compound	symmetry	case	theory	result	experimental value
ordered ZnS0.25Te0.75	Pmm2	-	PBEsol+D3	formation energy from the elements -0.34 eV/atom	-
CaPdCl6	R-3	-	PW91	formation energy from the elements -1.13 eV/atom	-
Sc4In3N7	C2/m	+2% [010] uniaxial strain	DFT-PBEsol	electron effective mass 0.88 m0	-
1T-NiTe2	P-3m1	-1% biaxial strain in the (0001) plane	PBE+D3(BJ)	theoretical band gap 0.00 eV	unstrained NiTe2 (P-3m1): band gap 0 eV (a metal, no gap)
ordered Ag3CrO4Br0.5Cl0.5	P4mm	-	PBE0	theoretical E_g^dir 2.856 eV	-
LuGa2AlO6	Cm	biaxial ε_∥ = +3%, (001) plane	PBE+D3(BJ)	volume 12.2 Å³ per atom	-
ordered Hf0.25Ti0.75O2	C2/m	-1.5% [010] uniaxial strain	GFN1-xTB (tight binding)	theoretical E_g^dir 1.442 eV	-
CdMgO2	P3m1	-	DFT (LDA)	theoretical band gap 0.72 eV	-